compound	space group	system	method	remark	result	experimental value
Mg5Cd	C2/m, #12	-	PET-OMAD-S (machine-learned potential)	-	shear modulus (Hill average) 18.54 GPa; Young's modulus (Hill average) 48.00 GPa	-
ScYAlN3 (11-20)	P3m1, #156	7.9 Å film	DFT-PBEsol	doubtful: it includes the strain energy of another functional's geometry	surface energy 2.33 J/m²	-
PbSe (lead selenide)	-	2D sheet	rev-vdW-DF2	-	ionization potential 4.63 eV	-
NbW	Cmme	(110) surface, 9.2 Å film	DFT-r2SCAN	-	work function 3.96 eV	-
orthorhombic strontium stannate (100)	Pnma, #62	8.7 Å film	DFT-PBEsol	-	electron affinity 4.59 eV	-
3C-gallium phosphide	-	-	DFT-r2SCAN	-	volume 20.2 Å³ per atom	volume 20.24 Å³/atom (diffraction)
trirutile magnesium tantalate (001)	-	9.2 Å film	DFT-PBEsol	-	electron affinity 5.00 eV	-
rock-salt magnesium sulfide (110)	Fm-3m, #225	9.2 Å film	HSE06@PBE	-	calculated smallest direct gap 2.481 eV	-
Sn2Ge2Se5O3	-	sheet	DFT-PBE	doubtful	work function 5.48 eV	-
Cd2PCl	P3m1	(11-20) surface, 6.5 Å film	DFT-PBE	-	electron affinity 4.12 eV	-
ZrSiO4 (zirconium silicate)	-	(001)-oriented slab, about 8 Å thick, with Se for the outermost O	DFT-PBEsol	-	mean distance to the nearest neighbour 1.874 Å; height between the outermost atoms 8.752 Å; distance from a replaced site to the nearest atom of the rest of the film 2.261 Å	-
In2GaAl2P5	Cm, #8	In_Al^× (site 1 of 2), 30-atom cell	HSE06@PBE	-	calculated widest gap near the Fermi level 1.888 eV; calculated gap between filled and empty levels 1.888 eV	-
anhydrite-type NaO4Cl	-	-	PET-OMat-S (machine-learned potential)	-	volume 14.3 Å³ per atom	volume 13.58 Å³/atom (diffraction)
TiNbSi4	Amm2, #38	-	SevenNet-0 (machine-learned potential)	-	volume 14.8 Å³ per atom	-
Na2LiAgCl4	R-3m, #166	-	PET-OMat-S (machine-learned potential)	-	bulk modulus 28 GPa	-
ScVSi4 (110)	F222, #22	6.3 Å film	vdW-DF-C09	-	work function 4.05 eV	-
GeSb2S2Te2	R3m	Cu substituting for Ge, 1 in 4	DFT (LDA)	-	calculated gap between filled and empty levels 0.000 eV	-
HfTiGe2O8	Immm, #71	-	DFT-PBE	-	calculated band gap 1.45 eV	-
TiPtSe2Te2	Pm, #6	S_Se (next to 1 Pt and 2 Ti), 1 in 8	optB86b-vdW	doubtful: it includes the strain energy of another functional's geometry	substitution energy -0.42 eV	-
Ga2Al3P2As3 (100)	Imm2, #44	5.9 Å film	PET-OMat-S+D3(BJ) (machine-learned potential)	-	surface energy 1.01 J/m²	-
Ti4NbRu5 (101)	P4/m, #83	11.2 Å film	MACE-MPA-0 (machine-learned potential)	-	surface energy 2.55 J/m²	-
K5Cl3Br2	R-3m, #166	-	DFT-PBEsol	-	formation energy -1.94 eV per atom	-
K2S3 (potassium trisulfide)	Cmc21, #36	(100) surface, 7.1 Å film	DFT-PBEsol	-	electron affinity 2.99 eV	-
SiC	P3m1	N substituting for C (site 3 of 5), 1 in 20	HSEsol	doubtful	net spin moment of the cell 0.500 μB; largest spin moment on one atom 0.007 μB	-